First-principles data

At the r2SCAN level, ZnCdPbMgTe₄ (No. 10) shows a cell volume per atom of 29.0 Å³ per atom.

According to r2SCAN, wurtzite HgSe (P63mc) has a cell volume per atom of 29.6 Å³ per atom. As measured, HgSe (F-43m) has a volume of 28.07 Å³/atom (diffraction).

According to r2SCAN+D3(BJ), 1T-HfSe₂ (uniaxial strain ∥ [0001]: -1%) has a cell volume per atom of 24.9 Å³ per atom.

According to PET-OMAD-S (machine-learned potential), ordered Hf₀.₅Ti₁.₅Ge (No. 107) has a cell volume per atom of 16.6 Å³ per atom.

At the PET-OMAD-S (machine-learned potential) level, V₆C₃N₂ (No. 12) shows a cell volume per atom of 9.3 Å³ per atom.

According to MACE-MPA-0 (machine-learned potential), GaRuV (No. 107) has a cell volume per atom of 13.7 Å³ per atom.

According to r2SCAN, InAl2GaO6 (Cm) has a cell volume per atom of 10.8 Å³ per atom.

According to HSE06, ordered Ba₂In₀.₅Ga₂.₅Si (No. 44) has a cell volume per atom of 29.0 Å³ per atom.

At the MS-PBEl level, Pt5AlSi (P4/mmm) shows a cell volume per atom of 14.8 Å³ per atom.

According to HSE06, NiCeAs (No. 194) has a cell volume per atom of 19.8 Å³ per atom.

At the LDA level, CdMgSTe (Pmm2) (-2.25% biaxial strain in the (100) plane) shows a cell volume per atom of 27.4 Å³ per atom.

At the PBEsol level, PtCu₂Ni (No. 123) shows a cell volume per atom of 12.1 Å³ per atom.

At the r2SCAN level, In₂Ba (No. 74) ((001) in-plane biaxial strain of -0.75%) shows a cell volume per atom of 32.3 Å³ per atom.

At the PBEsol level, InAl2N3 (I-4m2) (+3% uniaxial strain along [110]) shows a cell volume per atom of 12.1 Å³ per atom.

According to PET-MAD-S 1.6 (machine-learned potential), Au2Si (Fm-3m) has a cell volume per atom of 18.1 Å³ per atom.

At the r2SCAN level, W₂GaCuO₈ (No. 15) shows a cell volume per atom of 10.7 Å³ per atom.

According to MACE-MPA-0+D3(BJ) (machine-learned potential), ordered In₀.₅Al₀.₂₅Ga₀.₂₅P₀.₇₅As₀.₂₅ (No. 8) ((010) in-plane biaxial strain of +1%) has a cell volume per atom of 23.9 Å³ per atom.

At the r2SCAN+D3(BJ) level, Mo₂WTaS₈ (No. 156) ((0001) in-plane biaxial strain of +1.5%) shows a cell volume per atom of 18.7 Å³ per atom.

At the PBEsol level, ScAlWO6 (P312) shows a cell volume per atom of 10.7 Å³ per atom.

At the r2SCAN+SOC level, ordered HgSn₀.₅Si₀.₅As₂ (No. 121) shows a cell volume per atom of 26.1 Å³ per atom.

According to HSE06, ZrSc₂ZnN₄ (No. 82) has a cell volume per atom of 14.1 Å³ per atom.

According to PBEsol, AcNaSbH (No. 187) (uniaxial strain ∥ [0001]: +1%) has a cell volume per atom of 23.0 Å³ per atom.

According to PET-OMat-S (machine-learned potential), ordered Si₀.₅Ge₀.₅ (No. 187) has a cell volume per atom of 22.0 Å³ per atom.

According to BEEF-vdW, HfSc₂Te₄ (No. 65) ((001) in-plane biaxial strain of -1%) has a cell volume per atom of 28.0 Å³ per atom.

At the MACE-MPA-0 (machine-learned potential) level, Sn₂Nb₃Hf (No. 38) shows a cell volume per atom of 19.8 Å³ per atom.

At the PBEsol level, Al₂In₂Sc₃Zr (No. 107) shows a cell volume per atom of 20.1 Å³ per atom.

According to PBEsol, ordered KGa₀.₅Al₀.₅O₂ (No. 82) has a cell volume per atom of 14.7 Å³ per atom.

According to PBEsol, ScLiSTe (No. 156) has a cell volume per atom of 23.3 Å³ per atom.

At the HSE06 level, Ca2ZnHgAs2 (Cm) shows a cell volume per atom of 24.5 Å³ per atom.

According to vdW-DF-cx, NbHfSi₂C₄ (No. 156) has a cell volume per atom of 12.6 Å³ per atom.

At the GFN1-xTB (tight binding) level, B₃NP₂ (No. 44) (uniaxial strain ∥ [001]: +1.2%) shows a cell volume per atom of 9.8 Å³ per atom.

At the PBEsol level, Al (No. 223) shows a cell volume per atom of 16.6 Å³ per atom. Experimentally, Al (Fm-3m) has a volume of 16.41 Å³/atom (diffraction).